First-principles data

hexagonal InAgAu2 (space group P-6m2)
functional: SevenNet-l3i5 (machine-learned potential)
remark: without LO-TO splitting
highest optical phonon frequency at Γ: 162 cm⁻¹

monoclinic Al2Cu3Ag3 (space group Pm)
functional: PET-OMAD-S (machine-learned potential)
remark: without LO-TO splitting
highest optical phonon frequency at Γ: 268 cm⁻¹

trigonal ordered Cd0.25Hg0.25Zn0.5S (space group P3m1), under biaxial strain of +2.4% in the (0001) plane, other dimensions fixed
functional: SevenNet-0 (machine-learned potential)
remark: without LO-TO splitting
highest optical phonon frequency at Γ: 284 cm⁻¹

B2 RuGa (space group Pm-3m)
functional: DFT (PBE)
remark: without LO-TO splitting
highest optical phonon frequency at Γ: 210 cm⁻¹

orthorhombic SnPbSSe (space group Pmm2)
functional: DFT (PBEsol)
remark: without LO-TO splitting
highest optical phonon frequency at Γ: 138 cm⁻¹

TiSi (space group Cmmm)
functional: PBE+rVV10L
remark: without LO-TO splitting
highest optical phonon frequency at Γ: 360 cm⁻¹

rock-salt LiCl (space group Fm-3m), +1% biaxial strain in the (001) plane
functional: r2SCAN meta-GGA
remark: doubtful; without LO-TO splitting
highest optical phonon frequency at Γ: 249 cm⁻¹
measured: LiCl (Fm-3m): highest zone-centre phonon = 201 cm⁻¹ (film, far-infrared transmission)

In2GaP3 (space group Imm2)
functional: r2SCAN meta-GGA
remark: without LO-TO splitting
highest optical phonon frequency at Γ: 365 cm⁻¹

ZnGeN2 (space group P3m1), +2.4% uniaxial strain along [11-20], other dimensions held
functional: DFT-LDA
remark: without LO-TO splitting
highest optical phonon frequency at Γ: 763 cm⁻¹
measured: unstrained ZnGeN2 (Pna21): highest zone-centre phonon = 785.9 cm⁻¹ (single crystal, polarized micro-Raman)

rhombohedral NbTa2N3 (space group R32), -0.8% isotropic strain within the (10-10) plane
functional: SevenNet-l3i5 (machine-learned potential)
remark: without LO-TO splitting
highest optical phonon frequency at Γ: 583 cm⁻¹

trigonal Al2Nb3W3C4 (space group P3m1)
functional: SevenNet-l3i5 (machine-learned potential)
remark: without LO-TO splitting
highest optical phonon frequency at Γ: 633 cm⁻¹

ZnCd3Te4 (space group P-43m), -3.6% uniaxial strain along [110], other dimensions held
functional: DFT-LDA
remark: without LO-TO splitting
highest optical phonon frequency at Γ: 187 cm⁻¹

YIr2Si2 (space group I4/mmm), at 9 GPa
functional: DFT (PBE)
remark: without LO-TO splitting
highest optical phonon frequency at Γ: 531 cm⁻¹

rhombohedral InBPSb (space group R3m), at 3 gigapascals
functional: DFT (PBEsol)
remark: without LO-TO splitting
highest optical phonon frequency at Γ: 702 cm⁻¹

cubic LaTh (space group Pm-3m)
functional: DFT (PBEsol)
remark: without LO-TO splitting
highest optical phonon frequency at Γ: 82 cm⁻¹

orthorhombic Ti3SrBa2O9 (space group Amm2)
functional: SevenNet-l3i5 (machine-learned potential)
remark: without LO-TO splitting
highest optical phonon frequency at Γ: 748 cm⁻¹

hexagonal MoZrS4 (space group P-6m2)
functional: DFT-LDA
remark: without LO-TO splitting
highest optical phonon frequency at Γ: 428 cm⁻¹

fluorite-type cobalt disilicide (space group Fm-3m), +1.6% isotropic strain within the (110) plane
functional: DFT-LDA
remark: without LO-TO splitting
highest optical phonon frequency at Γ: 344 cm⁻¹

cubic BiHgCa (space group F-43m), fixed CaAuBi cell
functional: DFT (PBEsol)
remark: without LO-TO splitting
highest optical phonon frequency at Γ: 184 cm⁻¹

rhombohedral AgIr8La3 (space group R3m)
functional: PET-MAD-S 1.6 (machine-learned potential)
remark: without LO-TO splitting
highest optical phonon frequency at Γ: 232 cm⁻¹

orthorhombic SnNi4Ce (space group Cmmm)
functional: MACE-MPA-0 (machine-learned potential)
remark: without LO-TO splitting
highest optical phonon frequency at Γ: 297 cm⁻¹

tetragonal Pb2KBr5 (space group I4/mcm)
functional: PET-OMat-S (machine-learned potential)
remark: without LO-TO splitting
highest optical phonon frequency at Γ: 143 cm⁻¹

ZnTiO3 (space group Imma)
functional: rigid-ion Morse (force field)
remark: without LO-TO splitting
highest optical phonon frequency at Γ: 840 cm⁻¹

zinc-blende cadmium selenide
functional: vdW-DF-C09
remark: without LO-TO splitting
highest optical phonon frequency at Γ: 181 cm⁻¹
measured: zone-centre TO phonon = 169 cm⁻¹ (zincblende, 300 K)

hexagonal hafnium nitride (space group P6_3/mmc), +1.2% strain applied along the [0001] axis
functional: DFT (PBE)
remark: without LO-TO splitting
highest optical phonon frequency at Γ: 622 cm⁻¹

Zr3Ta3Al2C4 (space group P3m1)
functional: MACE-MPA-0 (machine-learned potential)
remark: without LO-TO splitting
highest optical phonon frequency at Γ: 631 cm⁻¹

tetragonal lead metastannate (space group P4mm), fixed PbTiO3 cell
functional: DFT (PBEsol)
remark: without LO-TO splitting
highest optical phonon frequency at Γ: 814 cm⁻¹

trigonal ordered In0.5Ga0.5S0.25Se0.75 (space group P3m1), -3% uniaxial deformation along [11-20], cell otherwise fixed
functional: PBE+D3(BJ)
remark: without LO-TO splitting
highest optical phonon frequency at Γ: 302 cm⁻¹

rock-salt TaC (space group Fm-3m)
functional: DFT (PBEsol)
remark: without LO-TO splitting
highest optical phonon frequency at Γ: 565 cm⁻¹

rock-salt lead selenide, under biaxial strain of +2% in the (001) plane, other dimensions fixed
functional: PBE+rVV10L
remark: without LO-TO splitting
highest optical phonon frequency at Γ: 46 cm⁻¹
measured: unstrained PbSe (NaCl type, Fm-3m): zone-centre TO phonon = 44 cm⁻¹ (77 K)

orthorhombic sodium peroxide (space group Immm)
functional: SevenNet-l3i5 (machine-learned potential)
remark: without LO-TO splitting
highest optical phonon frequency at Γ: 780 cm⁻¹
measured: NaO (P-62m): highest zone-centre phonon = 794 cm⁻¹ (powder, Raman)

orthorhombic CrNbTiN3 (space group Imm2)
functional: PET-OMat-S (machine-learned potential)
remark: without LO-TO splitting
highest optical phonon frequency at Γ: 575 cm⁻¹